Computed values

formula & space group & case & theory & result & experiment \\
\hline
Mg3GeO4 & No. 65 & - & GGA-PBE & shear modulus (Hill average) 78.07 GPa; Young's modulus (Hill average) 197.2 GPa & - \\
NaLiS2 & P3m1 & P3m1 order with 75% unlike pairs & MACE-MPA-0 (machine-learned potential) & shear modulus (Hill average) 10.69 GPa; Young's modulus (Hill average) 28.23 GPa; elastic constant C11 45.26 GPa; elastic constant C12 24.21 GPa; elastic constant C13 9.78 GPa; elastic constant C33 56.97 GPa & - \\
HfV5CN5 & No. 156 & - & PET-OMAD-S (machine-learned potential) & shear modulus (Hill average) 153.0 GPa; Young's modulus (Hill average) 390.2 GPa; elastic constant C11 475.9 GPa; elastic constant C12 204.5 GPa; elastic constant C13 190.6 GPa; elastic constant C33 481.8 GPa & - \\
TiO2 & No. 227 & - & PET-OMat-S+D3(BJ) (machine-learned potential) & shear modulus (Hill average) 16.60 GPa; Young's modulus (Hill average) 46.97 GPa; Poisson's ratio (Hill average) 0.415; longitudinal speed of sound in a polycrystal 7.982 km/s; transverse speed of sound in a polycrystal 3.040 km/s; elastic Debye temperature 352.9 K & TiO2 (P42/mnm): Young's modulus 285.1 GPa (Hill average of measured elastic constants); TiO2 (phase not stated): shear modulus 113 GPa (polycrystal, 298 K); TiO2 (rutile, P42/mnm): Poisson's ratio 0.278, longitudinal speed of sound 9.253 km/s (single crystal, 298 K, Hill average from single-crystal constants, ultrasonic pulse), transverse speed of sound 5.14 km/s (polycrystal, Hill average from single-crystal data); TiO2 (tetragonal): Debye temperature 758 K (4 K) \\
NiCr3As4 & No. 164 & - & SevenNet-l3i5 (machine-learned potential) & shear modulus (Hill average) 43.73 GPa; Young's modulus (Hill average) 115.6 GPa; elastic constant C11 161.4 GPa; elastic constant C12 96.42 GPa; elastic constant C13 81.04 GPa; elastic constant C33 141.5 GPa & - \\
HfZrCN & No. 123 & - & SevenNet-l3i5 (machine-learned potential) & shear modulus (Hill average) 148.2 GPa; Young's modulus (Hill average) 372.6 GPa; elastic constant C11 447.3 GPa; elastic constant C12 190.8 GPa; elastic constant C13 130.8 GPa; elastic constant C33 504.5 GPa & - \\
In3PAs2 & P3m1 & - & PET-OMAD-S (machine-learned potential) & shear modulus (Hill average) 26.40 GPa; Young's modulus (Hill average) 68.45 GPa; elastic constant C11 98.26 GPa; elastic constant C12 38.74 GPa; elastic constant C13 31.52 GPa; elastic constant C33 104.6 GPa & - \\
SnMgN2 & No. 156 & - & SevenNet-l3i5 (machine-learned potential) & shear modulus (Hill average) 51.80 GPa; Young's modulus (Hill average) 133.6 GPa; elastic constant C11 189.7 GPa; elastic constant C12 86.13 GPa; elastic constant C13 57.78 GPa; elastic constant C33 174.8 GPa & - \\
face-centered cubic Rh & - & - & SevenNet-0 (machine-learned potential) & shear modulus (Hill average) 62.70 GPa; Young's modulus (Hill average) 173.8 GPa; elastic constant C11 300.7 GPa; elastic constant C12 228.9 GPa; elastic constant C44 91.03 GPa & shear modulus 147 GPa (fcc, 298 K, annealed), Young's modulus 378.54 GPa, C11 413 GPa (single crystal), C12 194 GPa (single crystal), C44 184 GPa (fcc, 300 K) \\
InBNP & No. 156 & - & SevenNet-0 (machine-learned potential) & shear modulus (Hill average) 29.97 GPa; Young's modulus (Hill average) 81.41 GPa; elastic constant C11 132.4 GPa; elastic constant C12 74.20 GPa; elastic constant C13 66.29 GPa; elastic constant C33 189.0 GPa & - \\
La2LuInO6 & R3 & - & MACE-MPA-0 (machine-learned potential) & shear modulus (Hill average) 43.67 GPa; Young's modulus (Hill average) 116.9 GPa; elastic constant C11 197.6 GPa; elastic constant C12 111.0 GPa; elastic constant C13 83.04 GPa; elastic constant C33 154.3 GPa & - \\
In8Co2AuAg & No. 89 & - & PET-OMat-S (machine-learned potential) & shear modulus (Hill average) 15.45 GPa; Young's modulus (Hill average) 42.93 GPa; elastic constant C11 92.19 GPa; elastic constant C12 67.17 GPa; elastic constant C13 47.37 GPa; elastic constant C33 80.96 GPa & - \\
tetragonal RuNb & - & - & MACE-MPA-0 (machine-learned potential) & shear modulus (Hill average) 58.45 GPa; Young's modulus (Hill average) 160.0 GPa; elastic constant C11 326.1 GPa; elastic constant C12 133.1 GPa; elastic constant C13 142.6 GPa; elastic constant C33 341.0 GPa & - \\
Sr2F3Cl & No. 160 & - & SevenNet-0 (machine-learned potential) & shear modulus (Hill average) 19.82 GPa; Young's modulus (Hill average) 51.42 GPa; elastic constant C11 84.20 GPa; elastic constant C12 32.45 GPa; elastic constant C13 26.39 GPa; elastic constant C33 52.75 GPa & - \\
Al3Nb3C5 & No. 194 & - & PET-MAD-S 1.6 (machine-learned potential) & shear modulus (Hill average) 135.0 GPa; Young's modulus (Hill average) 333.1 GPa; elastic constant C11 402.5 GPa; elastic constant C12 162.0 GPa; elastic constant C13 114.6 GPa; elastic constant C33 313.3 GPa & - \\
GaAlP2 & P-4m2 & on the lattice of GaAlAs2 & MACE-MPA-0 (machine-learned potential) & shear modulus (Hill average) 39.69 GPa; Young's modulus (Hill average) 94.30 GPa; elastic constant C11 108.9 GPa; elastic constant C12 12.49 GPa; elastic constant C13 29.62 GPa; elastic constant C33 92.14 GPa & - \\